Q: What does DD-r²SCANH give for monoclinic tetrathiafulvalene (C6H4S4) (at 6 GPa)?
A: The calculated lowest direct bandgap is 2.059 eV.

Task: estimate the PBEsol result for CaTe2O5 in C2/c.
Answer: D_calc 4.784 g/cc, mean nearest-neighbour distance 1.947 Å, a 8.556 Å, b-axis length 11.48 Å, length of lattice vector c 5.686 Å and cell angle beta (conventional cell) 111.1 °

Task: estimate the vdW-DF2 result for ZrTiIr4Cu2 in P4/mmm (at 4 GPa).
Answer: density of states within about 0.4 eV of the Fermi energy 0.728 states/eV per atom

Q: What does HSE06 give for TaIrCu4 in No. 216?
A: The lowest optical phonon frequency at Γ (imaginary shown as negative) is 89.52 cm-1.

Q: What does OFR2 give for Sr2CuWO6 in C2/m?
A: The net magnetic moment μ is 0.10 μB per atom.

Q: What does WC give for β-CrPO4 in Cmcm (spins alternating (010) planes)?
A: The highest spin moment of any atom is 2.334 μB.
In the lab, CrPO4 (Cmcm) shows an ordered moment of 2.55 μB (for Cr, 5 K, powder neutron diffraction).

Q: What does r2SCAN give for MnFeNi4Ga2 in No. 123 (+3% uniaxial strain along [001])?
A: The density of states within about 0.2 eV of the Fermi energy is 0.352 states/eV per atom, the spin polarization P close to the Fermi level is 0.33 %, the highest spin moment of any atom is 3.731 μB, the E(ε) − E(0) is 2.301 meV atom⁻¹ and the axial stress under uniaxial loading (tensile positive) is 2.203 GPa.

Task: estimate the HSE06 result for Fe3AlInSi3 in No. 2 (+1% biaxial strain in the (001) plane).
Answer: a 4.612 Å, b-axis length 6.477 Å, length of lattice vector c 7.602 Å, D_calc 6.403 g/cc, mean nearest-neighbour distance 2.310 Å and shortest Fe–neighbor distance in the first coordination shell 2.220 Å

Q: What does optPBE-vdW give for W2Rh2CoAl5 in No. 1 (Cm order) (remark: doubtful: it includes the strain energy of another functional's geometry)?
A: The ΔE relative to the C2/m configuration is 0.769 meV atom⁻¹.

Task: estimate the PBEsol result for Pb3Hg2S3Te2 in No. 119 (on the lattice of Cd3Hg2S3Te2) (remark: doubtful: the gap is so narrow that the bands may be inverted).
Answer: electron effective mass 0.37 m_e

Task: estimate the PET-OMAD-S (machine-learned potential) result for LiZnIn in C2/m.
Answer: volume per atom 18.1 Å^3/atom

Task: estimate the SevenNet-0 (machine-learned potential) result for TaCuSi in No. 194.
Answer: lowest optical phonon frequency at Γ (imaginary shown as negative) -39.71 cm-1

Task: estimate the LDA result for MgRh2CoC in No. 123.
Answer: net magnetic moment μ 0.00 μB per atom

Q: What does r²SCAN+rVV10 give for C4H9PO4S in No. 7?
A: The electron effective mass is 2.92 m_e.

Task: estimate the rev-vdW-DF2 result for ZrSn3SSe7 in No. 8.
Answer: formation enthalpy -0.59 eV per atom

Q: What does WC give for Fe2Ni9Ge in P4/mmm?
A: The density of states within about 0.4 eV of the Fermi energy is 0.844 states/eV per atom, the spin polarization P close to the Fermi level is -42.17 % and the highest spin moment of any atom is 2.879 μB.

Q: What does PET-OMat-S (machine-learned potential) give for Ta5Cr4 in No. 139?
A: The incompressibility is 208 GPa.

Q: What does BEEF-vdW give for SrCd4O5 in No. 12?
A: The calculated lowest direct bandgap is 0.577 eV.

Q: What does HSE06 give for BiSb3Se6 in C2/c?
A: The density of states within about 0.4 eV of the Fermi energy is 0.322 states/eV per atom.

Task: estimate the PBEsol+SOC result for Ir2CoNiAl4 in No. 99.
Answer: density of states within about 0.2 eV of the Fermi energy 0.353 states/eV per atom, highest spin moment of any atom 0.507 μB and maximum absolute site-resolved orbital moment m_orb 0.020 μB

Q: What does LAK give for C2H6O2S in No. 63 (remark: doubtful: it includes the strain energy of another functional's geometry)?
A: The formation enthalpy is -0.56 eV per atom.
In the lab, C2H6O2S (Cmcm) shows a formation enthalpy of -449.8 kJ/mol (quoted from NIST WebBook).

Q: What does LDA give for Ti4RuAu in No. 123?
A: The density of states within about 0.2 eV of the Fermi energy is 0.647 states/eV per atom.

Q: What does CHGNet 0.3.0 (machine-learned potential) give for UGe3 in No. 221?
A: The incompressibility is 79 GPa.

Q: What does r2SCAN give for SrGaTaS5 in C2/c?
A: The D_calc is 4.415 g/cc, the mean nearest-neighbour distance is 2.384 Å, the a is 8.258 Å, the b-axis length is 10.93 Å, the length of lattice vector c is 9.056 Å and the cell angle beta (conventional cell) is 113.4 °.